LaMn2Ge2 (space group I4/mmm) was studied in SCAN, where its density of states within about 0.4 eV of the Fermi level equals 0.680 states/eV per atom, its spin polarisation near the Fermi level equals -23.25 % and its largest spin moment on one atom equals 3.540 μB. Measurements on it find an ordered moment of 3 μB (for Mn, 2 K, neutron diffraction).
Within DFT-LDA, a neutral Al interstitial in Al4P3Sb (space group Cm) (32-atom cell, from the pure elements) (remark: doubtful: it includes the strain energy of another functional's geometry) is found to have a defect formation energy of 2.66 eV.